crystal & symmetry & system & theory & result & measured \\
\hline
TiNbAu & No. 129 & +2.4% [100] uniaxial strain & MACE-MPA-0 (machine-learned potential) & cell volume per atom 17.6 Å³ per atom & - \\
Ca3Fe2O5 & Immm & - & rVV10 & total magnetic moment per atom 0.56 μB per atom & - \\
Ag₂HOCl & No. 99 & - & RPA@r2SCAN & heat of formation -0.53 eV per atom & - \\
scheelite-type ScVO₄ & No. 88 & - & r2SCAN+SOC & calculated band-gap energy 2.77 eV & ScVO4 (I41/amd): optical gap 3.49 eV (77 K, lowest band of the luminescence excitation spectrum) \\